{"formula": "Na₃MoO₄Cl", "sg": "P4/nmm", "xc": "revPBE", "V/N [A^3/atom]": 18.3, "experiment": "volume 16.66 Å³/atom (296 K, diffraction)"}
{"formula": "Y₅Pb₃", "sg": "P6₃/mcm", "xc": "r2SCAN+rVV10", "V/N [A^3/atom]": 29.0}
{"formula": "K₂ReH₉", "sg": "P6̄2m", "xc": "DFT (r2SCAN)", "V/N [A^3/atom]": 12.0, "experiment": "volume 12.23 Å³/atom (diffraction)"}
{"formula": "BaDy₂CuO₅", "sg": "Pnma", "xc": "DFT-LDA", "V/N [A^3/atom]": 12.9, "experiment": "volume 13.81 Å³/atom (diffraction)"}